How well do first-principles methods describe Ti2Cu (I4/mmm)?

Melting point
- calculated, PET-MAD, by thermodynamic integration, by a universal potential: 1341 K
- calculated, PET-MAD corrected by r2SCAN, by thermodynamic integration: 1387 K
- experiment: 1005 °C, or 1278 K (MoSi2 type, incongruent, peritectic)

Lattice constant a
- calculated, DFT-r2SCAN: 2.926 Å
- experiment: 2.944 Å (MoSi2 type)

Formation energy
- calculated, r2SCAN+rVV10: -0.115 eV/atom
- calculated, DFT-PBEsol: -0.127 eV/atom
- calculated, DFT-r2SCAN: -0.117 eV/atom
- calculated, PET-OMat-S (machine-learned potential): -0.124 eV/atom
- calculated, MACE-MPA-0 (machine-learned potential): -0.114 eV/atom
- calculated, DFT-PBE: -0.127 eV/atom
- experiment: -24.6 kJ/mol, or -0.08499 eV/atom (formation enthalpy, calorimetry)